| compound | symmetry | system | method | remark | result | observed |
|---|---|---|---|---|---|---|
| BaLaZn₄ intermetallic | P6/mmm, hexagonal | - | rev-vdW-DF2 | - | volume 25 Å³ per atom | - |
| Al₄Ga intermetallic | I4/m, tetragonal | - | DFT-HSE06 | - | lowest optical phonon at the zone centre (negative if imaginary) 133.3 cm⁻¹ | - |
| C₆MoNb₂TaTi₂ | C2, monoclinic | - | r2SCAN+rVV10+SOC | - | density of states within about 0.4 eV of the Fermi level 0.324 states/eV per atom | - |
| Mg₂Pb₅S₄Se₃ | R3m, rhombohedral | - | DFT-PBEsol | - | lattice constant a 4.088 Å; lattice constant c 71.14 Å; density 7.016 g/cm³; mean distance to the nearest neighbour 2.848 Å | - |
| BaCa3S4 | P4/mmm | - | CAM-B3LYP+SOC | without LO-TO splitting | highest zone-center phonon 301 cm⁻¹ | - |
| BiFTe | R3̄m, rhombohedral | - | DFT-HSE06 | - | calculated band gap 0.9 eV | - |
| Ba₄SeTe₃ | Pmmm, orthorhombic | - | mTASK | doubtful | electron effective mass 0.41 electron masses | - |
| cesium lithium selenide CsLiSe | P4/nmm, tetragonal | - | GW (G0W0 from PBE) | - | calculated band gap 3.9 eV | - |
| CuZn2GaTe4 | I-42m | +0.8% biaxial strain in the (100) plane | DFT-PBEsol | without LO-TO splitting | highest zone-center phonon 198 cm⁻¹ | - |
| magnesium sulfide MgS | P4₂/mnm, tetragonal | at 2 gigapascals | mBEEF | - | volume 23 Å³ per atom | MgS (Fm-3m) at ambient pressure: volume 17.61 Å³/atom (diffraction) |
| gallium phosphide GaP | I4mm, tetragonal | - | DFT-PBEsol | - | elastic constant C13 47.11 GPa; elastic constant C33 125.8 GPa; elastic constant C44 32.92 GPa; Poisson's ratio (Hill average) 0.308; longitudinal speed of sound in a polycrystal 5.443 km/s; transverse speed of sound in a polycrystal 2.867 km/s | GaP (F-43m): Poisson's ratio 0.244 (isotropic average of measured elastic constants), longitudinal speed of sound 6.3 km/s, transverse speed of sound 3.75 km/s |
| Pt2InSn | P4/mmm | - | DFT-HSE06 | - | density of states within about 0.2 eV of the Fermi level 0.265 states/eV per atom; mean Fermi velocity 9.944 10⁵ m/s | - |
| ZnRh₂In intermetallic | Fm3̄m, cubic | - | HISS | - | calculated band gap 0.0 eV | - |
| C₄Si₃Ti | Amm2, orthorhombic | +2.25% uniaxial strain parallel to [010] | DFT-HSE06 | - | calculated smallest direct gap 2.475 eV | - |
| magnesium indium gallium sulfide MgInGa₄S₈ | F4̄3m, cubic | -1% uniaxial strain parallel to [111] | DFT-PBEsol | - | volume 20 Å³ per atom | - |
| Mg5Se2Te3 | I-4m2 | on the lattice of Mg5S2Te3 | DFT-PBEsol | without LO-TO splitting | highest zone-center phonon 308 cm⁻¹ | - |
| TaAu intermetallic | P2₁/m, monoclinic | keeping the VAu lattice | DFT-r2SCAN | without LO-TO splitting | highest zone-center phonon 230 cm⁻¹ | - |
| 9R-BaO₃Si | - | ε = -4.5% along [11̄00], all other strain components zero | DFT-HSE06 | - | calculated smallest direct gap 6.105 eV | - |
| Ta₂Ir intermetallic | I4/mcm, tetragonal | - | DFT (LDA) | - | formation energy -0.4 eV per atom | - |
| In2C3N6 | C2/m | -1.5% uniaxial strain along [100] | r2SCAN+D4 | - | volume 11 Å³ per atom | - |
| CaMnSi2O6 | R-3 | - | DFT-PBEsol | - | largest spin moment on one atom 4.323 μB | - |
| lead hafnium oxide Pb₃Hf₂O₇ | I4/mmm, tetragonal | - | DFT-PBEsol | without LO-TO splitting | highest zone-center phonon 709 cm⁻¹ | - |
| LaPt₂Sn intermetallic | R3̄m, rhombohedral | keeping the LaPt₂Ga lattice | DFT-PBEsol | - | resistivity times mean free path, ρλ (in the basal plane) 8.892 10⁻¹⁶ Ω m²; resistivity times mean free path, ρλ (along c) 16.16 10⁻¹⁶ Ω m² | - |
| AgMgO₄Sb | I4̄, tetragonal | - | HISS | - | calculated smallest direct gap 3.855 eV | - |